Simulation summary

C20H34N4O8 [P-1, triclinic] | r2SCAN+rVV10 | mean Bader effective charge QB of C 0.38 e | mean Bader effective charge QB of H 0.22 e | mean Bader effective charge QB of O -1.28 e | mean Bader effective charge QB of N -1.25 e
Ca2RuPtN [P4/mmm] | DFT-r2SCAN | unscreened intraband plasma energy 6.18 eV | unscreened plasma energy (minimum over polarisation directions) 5.77 eV | energy of the lowest-lying plasmon 11.91 eV | −Re(ε)/Im(ε) at a wavelength of 633 nm 1.4 | solar-weighted absorptance of an optically thick sample 29 % | visible light transmittance of a 10 nm film 47 %
CrTi(PO4)2 [P1] | r2SCAN+U shifted to the HSE06 gap | long-wavelength index of refraction 1.88 | high-frequency dielectric constant 3.53 | refractive index at 589 nm 1.79 | birefringence Δn at long wavelengths 0.162 | birefringence Δn at 589 nm 0.087 | threshold energy for direct absorption of 1 per micrometer 1.63 eV
BaSrNCl [R-3m] | r2SCAN+rVV10 | electron mass m* in the basal (ab) plane 0.56 m_0 | electron effective mass along the c axis 0.60 m_0
Al3Rh2Sr2 [C2/m, monoclinic] | DFT-r2SCAN | Vzz(Sr) -9.95 ×10²¹ V/m² | asymmetry parameter of the electric field gradient at Sr 0.32 | abs(CQ) for Sr 73.4 MHz | highest Sr NQR frequency 12.1 MHz | Vzz(Rh) -10.8 ×10²¹ V/m² | asymmetry parameter of the electric field gradient at Rh 0.29
RhK2CsO4 [I-42m, tetragonal] | DFT-r2SCAN | enthalpy of formation -1.22 eV atom⁻¹
Ga6PdIrBa2 [R-3m, rhombohedral] | DFT-r2SCAN | interband contribution to ε2 at 3 eV 14 | interband contribution to ε2 at 5 eV 6.0
molybdic anhydride [P4/nmm, tetragonal] | DFT-HSE06 | computed smallest direct band-gap energy Eg,dir 0.82 eV | computed fundamental gap including spin–orbit effects 0.82 eV | computed lowest direct bandgap including spin-orbit interaction 0.82 eV; vs experiment: MoO3 (Pnma): band gap 2.8 eV (powder, diffuse reflectance); MoO3 (orthorhombic alpha-MoO3, Pnma): smallest direct gap 3.2 eV (nanostructure, diffuse reflectance spectroscopy)
AuScGeS3 [Cmcm] | DFT-r2SCAN | mean Bader effective charge QB of Au 0.07 e | mean Bader effective charge QB of Sc 1.88 e | mean Bader effective charge QB of Ge 0.95 e | mean Bader effective charge QB of S -0.96 e
Ba2MgReO6 [Fm-3m] | DFT-r2SCAN | Vzz(Ba) 0.00 ×10²¹ V/m² | Vzz(Mg) 0.00 ×10²¹ V/m² | Vzz(Re) 0.00 ×10²¹ V/m² | Vzz(O) 3.11 ×10²¹ V/m² | asymmetry parameter of the electric field gradient at O 0.00 | abs(CQ) for O 1.93 MHz
SiOCl2 [P-1, triclinic] | r2SCAN+rVV10 | m* of holes at 20° from the normal to (100) 3.8 m_0 | effective hole mass 14° away from the [11−1] direction 5.3 m_0 | effective hole mass 13° away from the [011] direction 11 m_0
Ba2FeInO5 [Imma] | r2SCAN+U | average volume of barium atoms by Bader partitioning 23.6 Å^3 | average volume of iron atoms by Bader partitioning 10.3 Å^3 | average volume of indium atoms by Bader partitioning 11.5 Å^3 | average volume of oxygen atoms by Bader partitioning 14.8 Å^3